Computed values

calcite-type GaBO3 [R-3c], -1.5% uniaxial strain along [1-100], other dimensions held by HSE06@PBE → calculated lowest direct bandgap 6.237 eV
Mg5HgS6 [No. 156] by r²SCAN → calculated lowest direct bandgap 1.795 eV
BN [P-6m2] by GW (G0W0 from PBE) → calculated lowest direct bandgap 6.119 eV; vs measured: BN (hexagonal layered, P63/mmc): smallest direct gap = 6.36 eV (film, 300 K, photocurrent excitation spectroscopy)
Ca2BVO6 [R3] by HSE03 → calculated lowest direct bandgap 4.097 eV
Hf2ZrGeO8 [Cm] by HSE → calculated lowest direct bandgap 4.419 eV
TiO2 [No. 225], on the lattice of ZrO2 by PBE+U → calculated lowest direct bandgap 1.990 eV; vs measured: unstrained TiO2 (anatase, I41/amd): smallest direct gap = 3.98 eV (experiment quoted from earlier work)
Li3AlAs2Mo2O14 [No. 2], +2.4% uniaxial strain along [001] by PBE0@PBE → calculated lowest direct bandgap 5.453 eV
Zr2SnPtS8 [No. 12] by vdW-DF2 → calculated lowest direct bandgap 0.634 eV
GaAl2N3 [No. 8], Cm order with 44% unlike pairs by HSE06@PBE → calculated lowest direct bandgap 4.681 eV; vs measured: GaAl2N3 (alloy, P63mc): band gap = 4.87 eV (film, optical transmittance and reflectance)
MoSe2, 2D sheet, -1% biaxial strain in its plane by HSE06@PBE → calculated lowest direct bandgap 2.223 eV
AgBiS2 [R-3m], +3.6% uniaxial strain along [11-20], other dimensions held by HSE06@PBE → calculated lowest direct bandgap 1.648 eV
ordered Hg0.25Zn0.75S0.75Te0.25 [No. 8] by HSE06+D3(BJ)-ATM → calculated lowest direct bandgap 0.947 eV
t-ZrO2 by GW (G0W0 from PBE) → calculated lowest direct bandgap 5.590 eV; vs measured: ZrO2 (tetragonal, P42/nmc): smallest direct gap = 5.87 eV (film, nanostructure, 5 nm layers in Al2O3 nanolaminate, Al2O3 absorption subtracted, optical transmission and reflection)
Mg2GeO4 [Fd-3m], +2% biaxial strain in the (110) plane by HSE06@PBE → calculated lowest direct bandgap 4.766 eV; vs measured: Mg2GeO4 (spinel, Fd-3m): optical gap = 5.1 eV (film, spectroscopic ellipsometry)
TiGeSi2N4O2 [P1], +2% uniaxial strain along [010], other dimensions held by DFT-LDA → calculated lowest direct bandgap 2.600 eV
cubic double perovskite Sr2ZnMoO6, +2% uniaxial strain along [001] by DFT-LDA → calculated lowest direct bandgap 2.176 eV
Ga2S2Te [No. 109] by r²SCAN → calculated lowest direct bandgap 2.515 eV
LaScSb2O6 [No. 160] by GW (G0W0 from PBE) → calculated lowest direct bandgap 4.939 eV
ordered W0.5Mo0.5S0.75Se1.25 [No. 156] by DFT-LDA → calculated lowest direct bandgap 0.738 eV
Li4SrSe2I2 [No. 123] by PBE0@PBE → calculated lowest direct bandgap 3.864 eV
ordered Ga0.75Al0.25P [No. 160] by GGA-PBE → calculated lowest direct bandgap 1.668 eV
paraelectric LiNbO3 by SCAN → calculated lowest direct bandgap 2.852 eV; vs measured: LiNbO3 (R3c): smallest direct gap = 4.3 eV (single crystal, 298 K, direct transition)
wurtzite ZnSe [P63mc], -0.75% biaxial strain in the (0001) plane by MS2 → calculated lowest direct bandgap 1.734 eV; vs measured: unstrained ZnSe (wurtzite, P63mc): band gap = 2.8 eV (300 K, direct)
ordered Sn1.5Ge1.5N4 [No. 166] by DFT-LDA → calculated lowest direct bandgap 0.243 eV